Cu3GeS4 (Pmn21), on the lattice of Ag3GeS4
functional: r2SCAN meta-GGA
mean nearest-neighbour (NN) spacing: 2.333 angstrom
⟨d⟩ from the Cu site to its 4 NNs: 2.491 angstrom

orthorhombic Al₄NiPt₂Cu (Cmmm)
functional: DFT (PBEsol)
volume per atom: 13 Å³ per atom

tetragonal MgBeGe₂As₄ (I-42m)
functional: DFT (PBEsol)
volume per atom: 22 Å³ per atom

trigonal PtSnNbS₆ (P3m1), 1 GPa
functional: DFT-LDA
volume per atom: 19 Å³ per atom

cubic tungsten trioxide (WO₃) (Pm-3m), 10 GPa
functional: PET-OMat-S (machine-learned potential)
volume per atom: 14 Å³ per atom
experiment: WO3 (P21/c) at ambient pressure: volume = 13.24 Å³/atom (diffraction)

cubic BiLi₃O₄ (I-43m), lattice fixed to that of Li₃NbO₄
functional: DFT (PBEsol)
shear modulus (VRH average): 60.65 GPa
aggregate Young's modulus Y (VRH): 158.0 GPa
elastic constant C11: 194.4 GPa
elastic constant C12: 102.5 GPa
elastic constant C44: 73.03 GPa

Rb2MgIBr3 (Immm)
functional: HSE06 hybrid DFT
calculated band gap Eg: 4.4 eV

trigonal Mg₃Pt₂ (P-3m1)
functional: AM05
remark: without LO-TO splitting
highest optical phonon frequency at Γ: 323 1/cm

hexagonal YSiGe (P-6m2), ordered, space group P-6m2, 33% unlike pairs
functional: PET-OMat-S (machine-learned potential)
energy relative to the P6/mmm ordering: 3.824 meV atom⁻¹

monoclinic Ni₄PtCo₃ (Cm)
functional: PET-OMat-S (machine-learned potential)
lowest optical phonon frequency at Γ (imaginary shown as negative): 85.33 1/cm

C4Cl4S3 (P-1)
functional: PET-MAD-S 1.6+D3(BJ) (machine-learned potential)
shear modulus (VRH average): 4.44 GPa
aggregate Young's modulus Y (VRH): 11.51 GPa
Poisson's ratio (Voigt–Reuss–Hill average): 0.296

Ti2FePdAs2 (I-42d), at 2.5 GPa
functional: MACE-MPA-0+D3(BJ) (machine-learned potential)
volume per atom: 15 Å³ per atom